Computed values

[DFT-r2SCAN] monoclinic Zn₅Pt₁₁ [P2/m]: volume = 14.7 Å³ per atom
[r2SCAN+rVV10] LiBiF6 [R-3]: volume = 12.6 Å³ per atom [measured: volume 13.55 Å³/atom (diffraction)]
[DFT-PBEsol] monoclinic Na₈O₁₀P₂ [C2]: volume = 13.6 Å³ per atom
[DFT-r2SCAN] Co4Zn3Ge3 [I4/mmm]: volume = 12.9 Å³ per atom